Simulation summary

TeO2 (space group Fdd2) was studied in HSE06, where its volume per atom equals 16.2 Å3/atom. Experiment gives TeO2 (P41212) a volume of 14.70 Å³/atom (diffraction).